{"compound": "rutile zinc(II) fluoride", "space_group": "P42/mnm", "method": "PBE0", "lattice parameter a [Å]": 4.736, "cell length c [Å]": 3.141, "experiment": "a = 4.703, c = 3.134 Å (296 K)"}
{"compound": "Ag2KSbS3", "space_group": "P-1", "method": "HSEsol", "lattice parameter a [Å]": 6.726, "b-axis length [Å]": 9.310, "cell length c [Å]": 10.886, "α [degrees]": 91.22, "lattice parameter β [degrees]": 92.77, "γ [degrees]": 90.26}